DFT results

Formula; Space group; Case; Method; Remark; Result; measured
(10-10) Cu₂Pd₃Mg surface; #164; slab thickness = 3.7 Å; PET-MAD-S 1.6 (machine-learned potential); -; surface energy γ 1.8 J/m2; -
Au₂IrSc; #123; -; HLE17; -; average DOS within approximately ±0.4 eV of the Fermi level 0.217 states/eV per atom; -
TiCo6Al5; Cmmm; -; MACE-MPA-0 (machine-learned potential); without LO-TO splitting; highest optical phonon frequency at Γ 377 cm^-1; -
RbZnI3; C2/m; neutral I interstitial, 30-atom cell; WC; -; "net spin magnetisation per cell 1 Bohr magnetons; maximum spin magnetic moment on a single atom 0.277 Bohr magnetons"; -
Ru₃BiO₆; #146; v_O× center (4-fold site), 30-atom supercell, referenced to the pure elements; hybrid DFT (HSE06); doubtful: it includes the strain energy of another functional's geometry; formation energy 2.5 eV; -
Al₂InSc₄N₇; #8; v_Sc× center (site 4 of 4), 42-site supercell; OFR2; -; maximum spin magnetic moment on a single atom 0.344 Bohr magnetons; -
Ga₂Zn₃Ge₃N₈; #35; Cd_Ga center (site 1 of 2), 1 of 4 replaced; DFT (r2SCAN); -; ΔE_sub 3.0 eV; -
Pt7Ag5; P2/m; (100) surface, 11.9 Å film; hybrid DFT (HSE06); -; work function Φ 5.2 eV; -
(10-11) ZnAu₄ surface; #166; slab thickness = 10.0 Å; HISS; doubtful: it includes the strain energy of another functional's geometry; surface energy γ 1.0 J/m2; -
Zn₂MgS₃; #186; Cl_S center (next to 3 Mg and 1 Zn), with 16.7% chlorine; DFT (r2SCAN); doubtful: the moment doesn't fit the electron count, so bands are partly filled on this k-mesh; "net spin magnetisation per cell 0.714 Bohr magnetons; maximum spin magnetic moment on a single atom 0.118 Bohr magnetons"; -
4H-Ag; #194; Ga_Ag center (site 2 of 2), with 2.78% gallium; hybrid DFT (HSE06); -; average DOS within approximately ±0.4 eV of the Fermi level 0.262 states/eV per atom; -
TiAs2-type HfSb₂; -; -; MACE-MPA-0 (machine-learned potential); -; volume per atom 24 Å^3/atom; volume = 24.00 Å³/atom (diffraction)